Calculated properties

Task: estimate the PBE result for a trigonal K2O(0001) slab (space group #147) (18.1 Å film).
Answer: conduction band minimum below the vacuum level 1.20 eV

Q: What does vdW-DF-C09 give for a monoclinic Pt3Pd2(100) slab (space group #12) (8.0 Å film)?
A: The work function Φ is 5.34 eV.

Task: estimate the PBE result for orthorhombic PtSi (space group Pnma).
Answer: volume 15.5 A^3/atom
Experiment gives it a volume of 14.79 Å³/atom (diffraction).

Task: estimate the HSEsol result for an isolated sheet of SnGeNBr.
Answer: conduction band minimum below the vacuum level 4.42 eV

Task: estimate the HSEsol result for a tellurium atom occupying an iodine lattice site (4-fold site) in orthorhombic CsI3 (space group #62) (8.33% Te).
Answer: calculated widest band gap in the vicinity of the Fermi level 1.091 eV, calculated gap between the highest occupied and lowest unoccupied levels 0.991 eV, net spin magnetic moment per cell 1 μ_B and max. atomic spin moment ms 0.250 μ_B
In experiments on undoped CsI3 (Pnma), the band gap is 1.79 eV (single crystal).

Q: What does PBE give for an orthorhombic IrNi2Au(110) slab (space group #47) (6.5 Å film)?
A: The work function Φ is 5.20 eV.

Q: What does rVV10 give for a rh-In2O3(0001) slab (7.3 Å film) (remark: doubtful: it includes the strain energy of another functional's geometry)?
A: The surface energy σ is 1.42 J/m^2.

Q: What does PBEsol give for the (11-20) surface of GaAl3O6 (space group R-3) (4.8 Å film)?
A: The surface energy σ is 1.38 J/m^2.